Calculations on stibioclaudetite (SbAsO3) (space group P21/c) with PBE+D3 (remark: doubtful: it includes the strain energy of another functional's geometry) yield a ΔH_mix relative to As₂O₃ (P21/c) and Sb₂O₃ (P21/c) of -19.78 meV per atom.
Calculations on Ni₂CoMg₆ (space group P2) with MACE-MPA-0 (machine-learned potential) yield a ΔH_f of -0.1 eV/atom.
Calculations on neutral V_In in L12 InMg₃ (space group Pm3̄m) (32-atom supercell, In-rich conditions) with MACE-MPA-0 (machine-learned potential) yield a formation energy E_f of 1.1 eV.
Calculations on Sn₂S₃Se (space group Cm) with r2SCAN+D3(BJ) yield a lattice constant a of 13.66 angstrom, a b-axis length of 3.702 angstrom, a c of 6.404 angstrom, a volumetric mass density of 4.789 g/cm^3, a mean NN distance of 2.592 angstrom and a lattice angle β of the conventional cell of 117.9 deg.
With LDA, we obtain for neutral W_Nb (site 1 of 2) in W₂Nb₂SSe₇ (space group P3m1) (relative to the pure elements, supercell of 48 atoms) (remark: doubtful: it includes the strain energy of another functional's geometry) a formation energy E_f of 0.7 eV.
In experiments on Pt (Fm-3m), the work function is 5.32 eV (Richardson plot, thermionic emission). With PBE, we obtain for the (001) surface of Pt (space group Fm-3m) (9.9 Å film) a work function φ of 5.6 eV.
With PET-OMat-S (machine-learned potential), we obtain for the (112̄0) facet of NiCo₂Si₆ (space group P3̄m1) (7.6 Å thick) a surface formation energy of 1.5 J/m².
With PET-OMat-S (machine-learned potential), we obtain for neutral Hg_Mg (5-fold site) in Hg₃Mg₅ (space group P6₃/mcm) (32-atom supercell, Mg-rich conditions) a formation energy E_f of 0.9 eV.
Calculations on the (1 1 0) facet of Ru₂TaTi (space group P4/mmm) (8.7 Å thick) with PBE (remark: doubtful) yield a density of electronic states g(E) within roughly 0.2 eV on either side of the Fermi level of 0.739 states/eV per atom.
With vdW-DF-C09, we obtain for AuAgK₄Sb₂ (space group C2/m) a hole effective mass m_h* harmonically averaged over directions of 1.583 m_e.
With PBEsol, we obtain for the (0 1 0) facet of Al₂RuN₃ (space group Pmmn) (4.2 Å thick) a density of electronic states g(E) within roughly 0.2 eV on either side of the Fermi level of 0.389 states/eV per atom.
With PBE+D3(BJ), we obtain for In₃Se₂S (space group Cm) an average layer spacing d_avg of 8.235 angstrom.
Calculations on the (112̄0) facet of GaInPSb (space group P3m1) (4.2 Å thick) with LDA yield a calculated minimum direct energy gap of 1.436 eV.
With revPBE+D3(BJ), we obtain for the (1 0 0) facet of HgK₂O₂ (space group I4/mmm) (5.8 Å thick) a calculated minimum direct energy gap of 0.491 eV.
With PBE+D3(BJ), we obtain for HfSrTe₆ (space group Amm2) a lattice constant a of 4.316 angstrom, a b-axis length of 4.256 angstrom, a c of 25.22 angstrom, a volumetric mass density of 7.395 g/cm^3, a mean NN distance of 3.056 angstrom and an average layer spacing d_avg of 12.61 angstrom.
Experimentally, SnMn3 (P63/mmc) has an ordered moment of 3 μB (for Mn, by neutron diffraction). With PBEsol, we obtain for SnMn₃ (space group P6₃/mmc) a max. atomic spin moment m_s of 1.658 μB.